First-principles data

formula, space group, method, volume [Å³/atom], measured
Pt2ZrIn, Fm-3m, r2SCAN, 18.1, -
UCo5, R-3m, r2SCAN, 13.1, volume 13.32 Å³/atom (diffraction)
cubic PdHg₄, Im3̄m, r2SCAN, 24.8, -
tetragonal Mg₃WN₄, I4/mmm, r2SCAN, 9.9, -
ThBi, Pm-3m, r2SCAN, 30.9, -
orthorhombic Pr₄Ga₃Ge, Pmm2, r2SCAN, 26.7, -
tetragonal DyCr₂Si₂C, P4/mmm, r2SCAN, 13.8, -
cubic LiSiB, F4̄3m, r2SCAN, 11.1, -